First-principles data

r2SCAN+D4 gives the (10-14) surface of Pt7Te2 [R32] a work function of 4.59 eV.

r²SCAN gives NaMgHf2AuB5 [P-3m1] a volume of 12.6 Å³/atom.

r²SCAN gives Al3F11 [P2_1/c] a formation energy of -3.33 eV/atom.

r²SCAN gives BaTi2As2O [P4/mmm] a density of 5.48 g/cm³, an energy above competing phases of -32 meV/atom, a cohesive energy of 5.14 eV/atom and a states at Fermi level of 0.22 per eV per atom.

r2SCAN+rVV10 predicts that the (0001) face of KLaTeSe [R3m] has a surface energy of 0.51 J/m2.

a learned potential, on slabs that it relaxed and DFT didn't predicts that NaCuIn2S4 [I-42m] (face: (0 0 1)) has a mean surface energy of the equilibrium shape, from slabs that a learned potential relaxed and DFT didn't of 0.53 J/m², a share of the equilibrium shape on its main form of face, from slabs that a learned potential relaxed and DFT didn't of 39 %, a flatness of the equilibrium shape, from slabs that a learned potential relaxed and DFT didn't of 1.42, an elongation of the equilibrium shape, from slabs that a learned potential relaxed and DFT didn't of 1, a sphericity of the equilibrium shape, from slabs that a learned potential relaxed and DFT didn't of 0.89 and a share of the equilibrium shape on {001}, from slabs that a learned potential relaxed and DFT didn't of 27 %.

r²SCAN predicts that BaHfP2 [I-42d] has a formation energy of -1.12 eV/atom.

r²SCAN predicts that the (100) face of Rh3In6Te [Fmm2] has a work function of 4.21 eV.

r2SCAN+rVV10 gives the (106) face of ordered Cd1.5Zn0.5BeS3 [I-42d] an ionization potential of 6.43 eV.

r²SCAN gives the (0001) face of LiMg3Pt2Ga2 [P3m1] a surface energy of 0.72 J/m2.

As measured, GaN (hexagonal, P63mc) has a band gap of 3.45 eV. As measured, GaN (wurtzite, P63mc) has a band gap of 3.39 eV (298 K). HSE06 gives GaN [Pbca] a calculated least direct gap of 3.19 eV and a calculated band gap with spin-orbit coupling of 3.18 eV.

r²SCAN predicts that Li3CuGaAl3Ge8N16 [P1] has a volume of 10.9 Å³/atom.

r2SCAN+rVV10 gives MoTeSe [P-6m2] a magnetic moment of 0.00 μB/atom.

r²SCAN predicts that Ba5Sc2Sn2O11F2 [I4/mmm] has a bulk modulus of 119 GPa.

r²SCAN predicts that Na3W7N12 [P-31m] has a formation energy of -0.57 eV/atom.

Experiment gives Li3PO4 (Pnma) a volume of 9.93 Å³/atom (diffraction). r²SCAN predicts that Li3PO4 [P-43m] has a volume of 9.5 Å³/atom.

r²SCAN predicts that Na3Zr6N8 [P-3m1] has a magnetic moment of 0.00 μB/atom.

PBEsol gives CsSc3HfGeN3 [Cmcm] a shear modulus of 34 GPa and a Young's modulus of 79 GPa.

SCAN gives CaBi2Mn3O11 [Pn-3] a calculated band gap of 0.00 eV.

r²SCAN gives Ba2Sr4Y3W6N18 [C2/m] a density of 7.82 g/cm³, an energy above competing phases of -2 meV/atom, a cohesive energy of 5.97 eV/atom and a states at Fermi level of 0.11 per eV per atom.

r²SCAN predicts that ordered Mg0.25Zn0.75Te [I-42m] has a volume of 29.8 Å³/atom.

r²SCAN predicts that the (110) face of MgMnSc4S8 [F-43m] has an adsorption energy of whole H2 in r2SCAN of -0.18 eV.

r²SCAN gives RhPtAl4 [P4/mmm] a density of 6.68 g/cm³, a cohesive energy of 5.09 eV/atom and a states at Fermi level of 0.398 per eV per atom.

r²SCAN predicts that the (010) face of MoNiP6 [C2/m] (remark: perhaps lowered by a distortion) has a surface energy of 0.81 J/m2.

r2SCAN+rVV10 gives Zr8TiNbZn2Sb4 [I-42m] a formation energy of -0.67 eV/atom.

G₀W₀@r2SCAN predicts that PbCd7Cl12F6 [P312] has a calculated band gap by G0W0 of 4.05 eV.

r²SCAN gives ordered Ba4Ga2Hf0.5Ti0.5TeO12 [R-3m] a formation energy of -2.66 eV/atom.

r2SCAN+rVV10 gives ordered Hg0.8Cd0.2Te [P2_1] a volume of 38.5 Å³/atom.

HSE06 predicts that Li14MnN5 [Cmcm] has a calculated band gap of 0.75 eV.

evGW0 gives (XeF2)(TeF6) [R-3] a calculated band gap of 8.28 eV.

r²SCAN gives Y5TaWO12 [P-1] a formation energy of -3.50 eV/atom.

r²SCAN predicts that the (01-15) face of Mg3Ni3Al2 [R-3m] (spin-paired calculation) has a surface energy of 1.59 J/m2.